Computed values

GGA-PBE predicts that PdPtSi2 [Pmn2_1, No. 31] ((001) plane strained biaxially by +1%) has an atomic volume of 15.4 Å3/atom. r²SCAN gives Al2BiLaO6 [R32, No. 155] an atomic volume of 10.8 Å3/atom. GGA-PBE gives Bi3Cl3Sb4 [C2/m, No. 12] an atomic volume of 33.5 Å3/atom. When Mg (P63/mmc) at ambient pressure is measured, the volume is 23.79 Å³/atom (diffraction). MACE-MPA-0 (machine-learned potential) gives hexagonal close-packed Mg (under 2 GPa) an atomic volume of 21.7 Å3/atom. r²SCAN predicts that KO6YZr2 [Amm2, No. 38] has an atomic volume of 14.1 Å3/atom. Measurements on IrO2 (P42/mnm) find a volume of 10.68 Å³/atom (diffraction). MACE-MPA-0 (machine-learned potential) gives fluorite IrO2 an atomic volume of 10.0 Å3/atom. PET-OMat-S (machine-learned potential) predicts that AsNiPt [P4/nmm, No. 129] has an atomic volume of 14.5 Å3/atom. PET-OMAD-S+D3(BJ) (machine-learned potential) predicts that monoclinic AlGaO3 has an atomic volume of 9.7 Å3/atom. PET-OMat-S (machine-learned potential) predicts that Tb2BiO2 [I4/mmm] (-3% biaxial strain in the (100) plane) has an atomic volume of 20.0 Å3/atom. GGA-PBE predicts that MoSi4Ti2V [Pmm2, No. 25] ((010) plane strained biaxially by -3%) has an atomic volume of 13.9 Å3/atom. GFN1-xTB (tight binding) gives As2Ga5P2Sb [R3m, No. 160] an atomic volume of 24.3 Å3/atom. GGA-PBE predicts that Au2Li [P-3m1, No. 164] (remark: doubtful) has an atomic volume of 16.8 Å3/atom.